Ge5SiN8 (space group R-3m) by B3PW91 → theoretical band gap 3.85 eV
MnCo5Pd2 (space group I4/mmm) by PBEsol+DMFT → theoretical band gap 0.00 eV
anatase-type TaNO, ε_biax = -1.5% in the (001) plane by WC → theoretical band gap 1.64 eV [experiment: unstrained TaNO (P21/c): optical gap 2.4 eV (at an unstated temperature, by diffuse reflectance)]
Cu3PSe4 (space group P-43m) by HSE12s → theoretical band gap 0.00 eV [experiment: Cu3PSe4 (Pmn21): band gap 1.35 eV (optical band gap)]
ScSeCl (space group F-43m) by DFT (PBEsol) → theoretical band gap 1.30 eV
Ti3NbCu2Al6 (space group R3m) by HSE06 hybrid DFT → theoretical band gap 0.00 eV
Sc4TiO8 (space group C2/m), ε_biax = -1.5% in the (010) plane by DD-r2SCANH → theoretical band gap 5.22 eV
CaZn2PBr3 (space group Pm) by GW (G0W0@r2SCAN) → theoretical band gap 3.37 eV